PBE run on TiHfS2Se2, 2D sheet, +3% in-plane biaxial strain (remark: doubtful) finished: ionization energy = 5.80 eV
PET-OMAD-S (machine-learned potential) run on AgAu4 [C2/m] finished: lowest optical phonon at the zone centre (negative if imaginary) = 61.22 cm⁻¹
LDA run on In5N2As3 [C2], -1.5% (001) biaxial strain, out-of-plane dimension fixed finished: energy relative to the unstrained cell = 5.929 meV/atom, mean in-plane stress, positive in tension = -3.017 GPa
PBEsol run on Pb3BPO3 [P63/mmc] finished: lowest optical phonon at the zone centre (negative if imaginary) = 35.56 cm⁻¹
PET-OMat-S (machine-learned potential) run on RuSbAs [Pmn21], biaxially strained by +1% in the (010) plane finished: volume = 19.7 Å³/atom
PBEsol run on GaTiSb [Fdd2], biaxially strained by +2.4% in the (010) plane finished: lattice constant a = 5.382 Å, lattice constant b = 9.110 Å, lattice constant c = 9.114 Å, density = 7.115 g/cm³, mean distance to the nearest neighbour = 2.725 Å, shortest distance from Ti to its first shell of neighbours = 2.712 Å
PBE run on ZnIr2Si2 [P-3m1] finished: formation energy = -0.41 eV/atom
GFN1-xTB (tight binding) run on InP, -0.5% uniaxial deformation along [110] finished: volume = 26.6 Å³/atom; vs lab value: unstrained InP (F-43m): volume = 25.27 Å³/atom (diffraction)
PBEsol run on SnPdRhTi [F-43m], 15 GPa finished: volume = 14.8 Å³/atom
PBE run on Ti2CN [R-3m], biaxially strained by -2% in the (0001) plane finished: density of states within about 0.2 eV of the Fermi level = 0.326 states/eV per atom, energy relative to the unstrained cell = 14.49 meV/atom, mean in-plane stress, positive in tension = -12.00 GPa
PBEsol run on Zn2CdMg3O6 [P3m1] finished: volume = 12.5 Å³/atom
LDA run on ReMoW2S8 [P3m1] finished: density of states within about 0.4 eV of the Fermi level = 0.293 states/eV per atom
PBE run on NbTaK6O16 [C2] (remark: doubtful) finished: hole mass (harmonic mean over directions) = 4.342 m_e
MACE-MPA-0 (machine-learned potential) run on SnCdPb4Te6 [P-3m1] (remark: without LO-TO splitting) finished: highest zone-center phonon frequency = 137 cm-1
MACE-MPA-0 (machine-learned potential) run on GaIn3As4 [R3m] finished: lowest optical phonon at the zone centre (negative if imaginary) = 36.13 cm⁻¹
MACE-MPA-0 (machine-learned potential) run on Fe4Co3Pd [Cmmm] finished: lowest optical phonon at the zone centre (negative if imaginary) = 111.9 cm⁻¹
PBE run on Al2In3BAs6 [Cm] finished: density = 4.844 g/cm³, mean distance to the nearest neighbour = 2.403 Å, lattice constant a = 21.52 Å, lattice constant b = 4.073 Å, lattice constant c = 6.716 Å, β of the conventional cell = 90.05 °
PBEsol run on NiFeO2 [C2/m], -2.25% [010] uniaxial strain, lateral dimensions fixed finished: net magnetic moment = 0.00 μB/atom
PET-OMat-S (machine-learned potential) run on Ga2InLuO6 [P-3m1], biaxially strained by -2% in the (0001) plane finished: lowest optical phonon at the zone centre (negative if imaginary) = 74.78 cm⁻¹
rSCAN run on cubic perovskite HfPbO3 finished: volume = 13.9 Å³/atom; vs lab value: HfPbO3 (Pbam): volume = 14.12 Å³/atom (diffraction)
PBEsol run on CrGaP [P-62m] finished: density of states within about 0.2 eV of the Fermi level = 0.780 states/eV per atom, spin polarisation near the Fermi level = -3.39 %, largest spin moment on one atom = 0.445 μB
PBEsol run on AlGaLi2O4 [C2/m], biaxially strained by -1.5% in the (010) plane finished: energy relative to the unstrained cell = 4.251 meV/atom, mean in-plane stress, positive in tension = -5.000 GPa
LDA run on WTiO5 [Amm2], biaxially strained by +0.75% in the (100) plane finished: volume = 12.8 Å³/atom
WC run on phosgenite-type Pb2CO3Br2, 5 GPa finished: mean electron effective mass = 0.52 m_e
PBE run on TaAlSn2O6 [P4/mmm] (remark: doubtful) finished: mean electron effective mass = 0.43 m_e
PBE run on TiSi2N4 [I-42d], on the lattice of GeSi2N4 finished: mean distance to the nearest neighbour = 1.771 Å, mean distance from the Ti site to its 4 nearest neighbours = 1.907 Å
PBE+D3(BJ) run on K4PbCTe [R3m] finished: volume = 40.2 Å³/atom
PBEsol run on InYF6 [P4/mmm] (remark: without LO-TO splitting) finished: highest zone-center phonon frequency = 556 cm-1
r2SCAN run on LuYLa2O6 [P3m1], biaxially strained by -2% in the (0001) plane finished: calculated smallest direct gap = 3.994 eV
revPBE+D3(BJ) run on In2TeSe [Cm] finished: calculated smallest direct gap = 0.279 eV
LDA (VWN) run on HfSSe [P3m1], P3m1 chemical order, 38% hetero-pairs (remark: doubtful: the gap is so narrow that the bands may be crossed or inverted) finished: calculated band gap = 0.06 eV
PBEsol run on FeLiN [P63mc], +0.75% uniaxial deformation along [0001] finished: mean transverse strain = -0.059 %